Relaxed structures from a DFT study of H on O's site in YOF (R-3m)

They can include metastable forms and reference structures, such as a clean host or a free molecule. Learned potentials proposed many of the starting structures, and made any amorphous part.

A periodic cell (F22HO21Y22, charge -4, atomic moments summing to 0.6 μB), relaxed in r2SCAN with forces of up to 0.36 eV/Å left:
66
Lattice="7.5924 -6.5752 0 -7.5924 -2.1917 6.2998 -1.8981 -7.6711 -6.2998" pbc="T T T"
F 0.125 -8.841 -5.69
H -1.921 -7.686 -5.383
Y 3.963 -13.244 -4.459
Y 1.865 -9.854 -4.55
Y -1.928 -9.668 -4.504
Y -0.18 -6.638 -4.495
O -0.02 -10.977 -4.002
O 3.729 -10.94 -4.026
O 1.923 -7.645 -4.01
O -0.008 -13.157 -2.282
O -5.759 -9.921 -2.271
O 1.904 -9.878 -2.298
O 5.71 -9.78 -2.26
O -1.841 -9.921 -2.178
O 0.1 -6.581 -2.152
O -3.936 -6.509 -2.101
Y 3.844 -10.978 -1.776
Y -3.763 -10.883 -1.78
Y -5.667 -7.714 -1.761
Y -1.945 -7.64 -1.843
Y -0.059 -4.439 -1.765
Y 0.005 -10.95 -1.743
Y 1.895 -7.697 -1.748
Y 5.696 -7.642 -1.721
F -5.634 -12.066 -0.737
F -1.902 -12.045 -0.692
F -7.585 -8.764 -0.681
F 3.749 -8.789 -0.698
F 1.966 -5.487 -0.673
F 0.001 -2.213 -0.678
F 1.826 -11.981 -0.615
F -3.803 -8.806 -0.635
F 0.044 -8.795 -0.628
F -1.914 -5.458 -0.631
F -1.894 -14.117 0.595
F 5.567 -7.741 0.582
F 0.017 -4.459 0.645
F -3.791 -10.971 0.693
F -0.047 -10.962 0.733
F -1.895 -7.674 0.726
F 1.906 -7.676 0.7
F -5.631 -7.634 0.658
F -3.789 -4.377 0.71
F 3.746 -4.323 0.657
Y -3.807 -8.773 1.733
Y -0.003 -8.786 1.72
Y -5.681 -5.486 1.729
Y -1.87 -5.488 1.734
Y 1.9 -5.452 1.725
Y -1.909 -12.149 1.781
Y 3.869 -8.72 1.779
O -1.908 -9.858 2.298
O 1.884 -9.868 2.295
O -7.525 -6.564 2.274
O -3.784 -6.568 2.313
O 0.013 -6.595 2.299
O 3.744 -6.527 2.267
O -1.868 -3.348 2.264
O -3.782 -8.753 4.012
O -0.004 -8.766 3.998
O -5.687 -5.491 4.024
O -1.866 -5.488 3.999
Y -3.783 -6.559 4.593
Y 0.016 -6.57 4.583
Y -5.725 -3.31 4.587
F -1.917 -7.645 5.617

A periodic cell (F22HO21Y22, charge -4, net moment 1 μB), relaxed in HSE06:
66
Lattice="7.5924 -6.5752 0 -7.5924 -2.1917 6.2998 -1.8981 -7.6711 -6.2998" pbc="T T T"
F 0.062 -8.813 -5.716
Y 3.89 -13.245 -4.459
Y 1.833 -9.846 -4.54
Y -1.912 -9.715 -4.464
Y -0.121 -6.67 -4.476
O 0.002 -11.026 -4.03
O 3.752 -10.911 -4.015
H -1.906 -6.03 -3.379
O -0.007 -13.173 -2.303
O 1.941 -9.891 -2.284
O 5.699 -9.841 -2.296
O -3.929 -6.497 -2.16
O 0.12 -6.511 -2.173
O -1.875 -9.999 -2.15
Y -1.925 -7.695 -1.875
Y 3.817 -10.973 -1.769
Y -3.794 -10.887 -1.809
Y 0.012 -10.934 -1.785
Y -5.656 -7.721 -1.784
Y 1.858 -7.713 -1.782
Y 5.688 -7.676 -1.757
Y -0.02 -4.408 -1.767
F -5.668 -12.078 -0.732
F -1.892 -12.123 -0.664
F -7.601 -8.776 -0.697
F 3.788 -8.774 -0.699
F -1.915 -5.476 -0.669
F 1.997 -5.481 -0.676
F -0.005 -2.218 -0.707
F 1.82 -12.009 -0.635
F -3.812 -8.794 -0.644
F 0.025 -8.785 -0.649
F -1.914 -14.233 0.612
F 5.641 -7.703 0.574
F 0.016 -4.49 0.62
F -3.789 -10.97 0.659
F -0.04 -10.95 0.7
F -1.89 -7.701 0.719
F 1.893 -7.697 0.673
F -5.647 -7.647 0.652
F -3.805 -4.399 0.676
F 3.801 -4.351 0.654
Y -1.919 -12.145 1.744
Y -3.796 -8.78 1.723
Y 0.006 -8.798 1.717
Y -5.693 -5.495 1.718
Y -1.876 -5.507 1.72
Y 1.894 -5.475 1.72
Y 3.905 -8.716 1.78
O -1.895 -3.396 2.242
O -1.903 -9.892 2.284
O 1.889 -9.883 2.277
O -5.638 -9.843 2.263
O -3.791 -6.583 2.295
O 0.009 -6.613 2.291
O -7.554 -6.535 2.274
O 3.725 -6.548 2.251
O -3.78 -8.775 3.987
O -0.01 -8.785 3.981
O -5.678 -5.502 4.003
O -1.875 -5.507 3.988
O -3.888 -2.245 4.018
Y -5.722 -3.318 4.549
Y -3.773 -6.581 4.568
Y 0.018 -6.574 4.562
F -1.907 -7.681 5.576

A periodic cell (F22HO21Y22, charge -5), relaxed in HSE06:
66
Lattice="7.5924 -6.5752 0 -7.5924 -2.1917 6.2998 -1.8981 -7.6711 -6.2998" pbc="T T T"
F -0.027 -8.767 -5.723
Y 3.831 -13.183 -4.473
Y 1.831 -9.825 -4.533
Y -0.065 -6.704 -4.48
Y -1.871 -9.769 -4.431
O -0.007 -11.047 -4.065
O 3.793 -10.949 -4.016
H -3.369 -8.535 -3.378
O 0.007 -13.137 -2.299
O -5.724 -9.882 -2.296
O 1.972 -9.893 -2.283
O 5.595 -9.894 -2.237
O -3.902 -6.515 -2.231
O 0.076 -6.443 -2.213
O -1.938 -10.067 -2.148
Y -1.863 -7.748 -1.88
Y 0.027 -10.881 -1.811
Y -5.69 -7.697 -1.754
Y 1.803 -7.694 -1.803
Y 5.787 -7.723 -1.821
Y -0.019 -4.273 -1.817
Y -3.849 -10.968 -1.746
Y 3.793 -10.99 -1.729
F -5.708 -12.063 -0.693
F 1.84 -12.004 -0.657
F -3.805 -8.781 -0.69
F -7.554 -8.738 -0.691
F -1.919 -5.512 -0.683
F 1.983 -5.493 -0.651
F -1.907 -12.159 -0.583
F 0.001 -8.773 -0.641
F 3.799 -8.741 -0.646
F -0.001 -2.221 -0.599
F -1.925 -14.372 0.645
F -3.827 -10.971 0.646
F -0.027 -10.942 0.597
F -5.622 -7.606 0.626
F 5.748 -7.633 0.596
F -0.007 -4.467 0.63
F -1.891 -7.673 0.711
F 1.862 -7.672 0.663
F -3.778 -4.403 0.661
F 3.805 -4.351 0.678
Y -3.816 -8.715 1.716
Y 3.903 -8.721 1.744
Y -1.891 -5.513 1.71
Y 1.863 -5.513 1.706
Y -1.818 -12.032 1.807
Y 0.007 -8.905 1.81
Y -5.816 -5.423 1.796
O -5.627 -9.825 2.233
O -2.008 -9.822 2.229
O 2.038 -9.795 2.212
O -7.6 -6.696 2.215
O -3.787 -6.553 2.301
O -0.006 -6.585 2.31
O 3.727 -6.56 2.265
O -1.903 -3.369 2.272
O -3.798 -8.784 3.982
O -5.593 -5.562 4.046
O -1.89 -5.487 4.01
O 0.001 -8.639 4.065
Y -5.816 -3.37 4.465
Y -3.763 -6.636 4.569
Y 0.02 -6.526 4.586
F -1.932 -7.669 5.598

A periodic cell (F22HO21Y22, charge -5, net moment 2 μB), relaxed in HSE06:
66
Lattice="7.5924 -6.5752 0 -7.5924 -2.1917 6.2998 -1.8981 -7.6711 -6.2998" pbc="T T T"
F 0.076 -8.824 -5.713
Y 1.873 -9.855 -4.56
Y 3.915 -13.216 -4.489
Y -1.91 -9.72 -4.491
Y -0.129 -6.692 -4.506
O -0.006 -11.007 -4.039
O 3.765 -10.926 -4.004
O 1.927 -7.66 -4.024
H -3.383 -8.528 -3.401
O 0.001 -13.139 -2.294
O -5.722 -9.883 -2.29
O 1.897 -9.874 -2.311
O -1.898 -9.978 -2.196
O 5.591 -9.895 -2.213
O -3.912 -6.531 -2.178
O 0.077 -6.523 -2.188
Y -3.811 -10.941 -1.766
Y -0.001 -10.925 -1.79
Y -5.696 -7.701 -1.758
Y -1.907 -7.67 -1.83
Y 1.869 -7.677 -1.764
Y 5.811 -7.73 -1.822
Y -0.021 -4.307 -1.824
Y 3.768 -10.987 -1.744
F -5.656 -12.082 -0.73
F -1.902 -12.074 -0.654
F 1.824 -11.992 -0.655
F -3.793 -8.8 -0.683
F 0.009 -8.79 -0.666
F 3.708 -8.791 -0.675
F -7.572 -8.736 -0.675
F -1.92 -5.508 -0.672
F 1.993 -5.503 -0.656
F 0.008 -2.223 -0.6
F 5.615 -7.725 0.548
F -1.921 -14.198 0.644
F -3.834 -10.971 0.65
F -0.032 -10.958 0.616
F -5.602 -7.614 0.618
F 0.005 -4.467 0.621
F -1.89 -7.679 0.712
F 1.858 -7.664 0.678
F -3.782 -4.417 0.671
F 3.798 -4.35 0.674
Y -3.834 -8.736 1.729
Y -1.883 -5.511 1.716
Y 1.874 -5.49 1.713
Y -1.817 -12.067 1.83
Y 0.002 -8.911 1.801
Y 3.886 -8.72 1.751
Y -5.798 -5.43 1.804
O -2.014 -9.833 2.229
O 2.026 -9.803 2.221
O -7.559 -6.701 2.219
O -3.777 -6.568 2.311
O 0.002 -6.577 2.307
O 3.727 -6.555 2.275
O -1.9 -3.366 2.273
O -3.783 -8.788 3.998
O 0.01 -8.638 4.043
O -1.873 -5.483 4.003
O -5.59 -5.569 4.057
Y -5.813 -3.375 4.479
Y -3.745 -6.621 4.572
Y 0.016 -6.533 4.583
F -1.901 -7.662 5.613

A periodic cell (F22HO21Y22, charge -4, net moment 1 μB), relaxed in DD-RSH-CAM with forces of up to 0.14 eV/Å left:
66
Lattice="7.5924 -6.5752 0 -7.5924 -2.1917 6.2998 -1.8981 -7.6711 -6.2998" pbc="T T T"
F 0.078 -8.821 -5.727
Y 3.881 -13.239 -4.462
Y 1.834 -9.847 -4.542
Y -1.913 -9.728 -4.468
Y -0.113 -6.664 -4.48
O 0.009 -11.033 -4.024
O 3.75 -10.904 -4.012
H -1.908 -6.019 -3.377
O -0.008 -13.174 -2.303
O 1.936 -9.89 -2.287
O 5.698 -9.841 -2.297
O -3.94 -6.487 -2.162
O 0.13 -6.506 -2.175
O -1.873 -10.013 -2.148
Y -1.93 -7.697 -1.872
Y 3.815 -10.969 -1.767
Y -3.792 -10.888 -1.807
Y 0.012 -10.939 -1.78
Y -5.654 -7.721 -1.784
Y 1.859 -7.712 -1.779
Y 5.687 -7.676 -1.757
Y -0.022 -4.408 -1.767
F -5.663 -12.081 -0.739
F -1.89 -12.126 -0.66
F -7.599 -8.776 -0.702
F 3.784 -8.776 -0.705
F -1.917 -5.473 -0.667
F 2.001 -5.479 -0.673
F -0.003 -2.22 -0.717
F 1.816 -12.003 -0.629
F -3.813 -8.796 -0.639
F 0.028 -8.787 -0.644
F -1.914 -14.22 0.607
F 5.626 -7.711 0.561
F 0.016 -4.502 0.617
F -3.788 -10.967 0.66
F -0.039 -10.945 0.705
F -1.889 -7.702 0.729
F 1.89 -7.696 0.674
F -5.638 -7.641 0.652
F -3.806 -4.402 0.677
F 3.795 -4.348 0.651
Y -1.919 -12.143 1.743
Y -3.793 -8.781 1.725
Y 0.008 -8.798 1.72
Y -5.692 -5.492 1.718
Y -1.877 -5.51 1.721
Y 1.892 -5.478 1.72
Y 3.906 -8.716 1.779
O -1.902 -3.404 2.247
O -1.902 -9.89 2.286
O 1.887 -9.884 2.281
O -5.633 -9.844 2.266
O -3.791 -6.583 2.297
O 0.008 -6.613 2.293
O -7.552 -6.527 2.278
O 3.72 -6.548 2.251
O -3.779 -8.773 3.986
O -0.008 -8.786 3.981
O -5.678 -5.501 4.003
O -1.874 -5.511 3.985
O -3.887 -2.246 4.015
Y -5.718 -3.318 4.55
Y -3.773 -6.581 4.568
Y 0.018 -6.574 4.565
F -1.91 -7.681 5.568

A periodic cell (F22HO21Y22, charge -5), relaxed in DD-RSH-CAM with forces of up to 0.11 eV/Å left:
66
Lattice="7.5924 -6.5752 0 -7.5924 -2.1917 6.2998 -1.8981 -7.6711 -6.2998" pbc="T T T"
F -0.019 -8.769 -5.731
Y 3.818 -13.174 -4.48
Y 1.83 -9.822 -4.534
Y -0.051 -6.695 -4.484
Y -1.871 -9.782 -4.434
O -0.006 -11.053 -4.063
O 3.791 -10.947 -4.014
H -3.386 -8.544 -3.367
O 0.005 -13.138 -2.3
O -5.722 -9.881 -2.297
O 1.971 -9.893 -2.286
O -1.938 -10.078 -2.152
O 5.592 -9.897 -2.24
O -3.912 -6.508 -2.237
O 0.086 -6.436 -2.213
Y -1.859 -7.751 -1.873
Y 0.027 -10.881 -1.809
Y -5.69 -7.697 -1.754
Y 1.803 -7.692 -1.801
Y 5.787 -7.725 -1.819
Y -0.018 -4.272 -1.817
Y -3.85 -10.968 -1.746
Y 3.79 -10.989 -1.727
F -5.702 -12.065 -0.695
F 1.838 -12 -0.657
F -3.805 -8.782 -0.689
F -7.552 -8.732 -0.695
F -1.924 -5.51 -0.68
F -1.908 -12.162 -0.581
F 0.003 -8.774 -0.637
F 3.797 -8.745 -0.643
F 1.991 -5.493 -0.645
F 0 -2.223 -0.597
F -1.928 -14.364 0.635
F -3.829 -10.968 0.642
F -0.026 -10.94 0.595
F -5.611 -7.604 0.622
F 5.74 -7.636 0.591
F -0.007 -4.477 0.631
F -1.893 -7.671 0.719
F 1.862 -7.669 0.665
F -3.776 -4.405 0.66
F 3.801 -4.348 0.676
Y -3.813 -8.716 1.715
Y 3.903 -8.723 1.745
Y -1.892 -5.516 1.711
Y 1.862 -5.515 1.706
Y -1.818 -12.029 1.804
Y 0.007 -8.906 1.81
Y -5.815 -5.422 1.795
O -5.619 -9.825 2.236
O -2.009 -9.821 2.233
O 2.039 -9.794 2.216
O -7.598 -6.692 2.215
O -3.783 -6.557 2.305
O -0.006 -6.581 2.314
O 3.722 -6.562 2.267
O -1.908 -3.376 2.273
O -3.798 -8.78 3.98
O -5.591 -5.563 4.044
O -1.89 -5.488 4.01
O 0.001 -8.638 4.064
Y -5.815 -3.371 4.468
Y -3.763 -6.635 4.57
Y 0.019 -6.526 4.589
F -1.936 -7.666 5.593

A periodic cell (F22HO21Y22, charge -5, net moment 2 μB), relaxed in DD-RSH-CAM:
66
Lattice="7.5924 -6.5752 0 -7.5924 -2.1917 6.2998 -1.8981 -7.6711 -6.2998" pbc="T T T"
F 0.089 -8.829 -5.718
Y 1.874 -9.854 -4.562
Y 3.905 -13.208 -4.495
Y -1.911 -9.731 -4.494
Y -0.116 -6.683 -4.511
O -0.004 -11.012 -4.037
O 3.762 -10.921 -4.002
O 1.933 -7.659 -4.021
H -3.399 -8.536 -3.403
O 0 -13.139 -2.294
O -5.719 -9.881 -2.291
O 1.894 -9.874 -2.313
O -1.899 -9.985 -2.197
O 5.588 -9.898 -2.217
O -3.92 -6.526 -2.18
O 0.088 -6.518 -2.187
Y -3.811 -10.941 -1.765
Y -0.002 -10.926 -1.788
Y -5.695 -7.702 -1.758
Y -1.905 -7.667 -1.823
Y 1.871 -7.676 -1.76
Y 5.813 -7.733 -1.819
Y -0.02 -4.307 -1.823
Y 3.765 -10.986 -1.742
F -5.648 -12.086 -0.732
F -1.902 -12.074 -0.658
F 1.821 -11.987 -0.656
F -3.792 -8.8 -0.684
F 0.011 -8.792 -0.666
F 3.698 -8.797 -0.674
F -7.568 -8.728 -0.677
F -1.924 -5.51 -0.667
F 2.001 -5.504 -0.65
F 0.01 -2.228 -0.597
F 5.601 -7.736 0.542
F -1.922 -14.185 0.638
F -3.838 -10.967 0.646
F -0.031 -10.956 0.612
F -5.59 -7.612 0.614
F 0.005 -4.477 0.622
F -1.891 -7.677 0.718
F 1.858 -7.662 0.679
F -3.78 -4.42 0.67
F 3.793 -4.346 0.673
Y -3.83 -8.737 1.729
Y -1.884 -5.513 1.718
Y 1.872 -5.493 1.714
Y -1.816 -12.064 1.827
Y 0.003 -8.913 1.803
Y 3.885 -8.721 1.752
Y -5.797 -5.428 1.803
O -2.014 -9.831 2.233
O 2.028 -9.802 2.225
O -7.556 -6.698 2.221
O -3.774 -6.572 2.315
O 0.002 -6.573 2.311
O 3.721 -6.557 2.276
O -1.905 -3.372 2.275
O -3.784 -8.785 3.996
O 0.01 -8.636 4.042
O -1.872 -5.485 4.003
O -5.587 -5.571 4.055
Y -5.813 -3.376 4.482
Y -3.746 -6.62 4.574
Y 0.015 -6.534 4.587
F -1.906 -7.656 5.609
